Computed values

crystal	space group	method	remark	formation energy [eV/atom]	experiment
Cs₂RuBrCl₅	I4mm, no. 107	MACE-MPA-0 (machine-learned potential)	-	-1.36	-
Cs₂Li₂ZrSe₄	C222, no. 21	vdW-DF2	-	-1.58	-
TeSbI	P3m1, no. 156	DFT-LDA	-	-0.42	TeSbI (C2/m): formation enthalpy -0.193 eV per atom (at 298 K, by electromotive force measurements)
BeZn₂Te₃	P3m1, no. 156	PET-MAD-S 1.6 (machine-learned potential)	-	-0.53	-
Zr2RuZn	P4/mmm	SCAN+rVV10	-	-0.55	-
PtNiAl₂	I4̄m2, no. 119	HSE06 hybrid DFT	doubtful: it includes the strain energy of another functional's geometry	-0.89	-
Au2ZnSiSe2S2	C2	optB86b-vdW	-	-0.32	-
ordered FrNa₃Te₁.₅Se₀.₅	Fmm2, no. 42	DFT (PBEsol)	-	-0.87	-
Cu₈SeO₃	F4̄3m, no. 216	DFT-LDA	-	-0.21	-
Cr6AlGaN2	Fm-3m	DFT (PBEsol)	-	-0.37	-
PbZn2HgS4	I-42m	DFT (PBEsol)	-	-0.48	-
ordered In₀.₅Ga₀.₅P₀.₇₅As₀.₂₅	R3m, no. 160	LAK	doubtful: it includes the strain energy of another functional's geometry	-0.45	-
CoNi3Al2	P2/m	AM05	doubtful: it includes the strain energy of another functional's geometry	-0.41	-
RbNaMgSe2	I-4m2	PBEsol+D3	-	-1.28	-
strontium aluminum tantalate	I4/m, no. 87	HSE06 hybrid DFT	-	-3.18	-
YCuTl₅	P4/mmm, no. 123	mBEEF	-	-0.13	-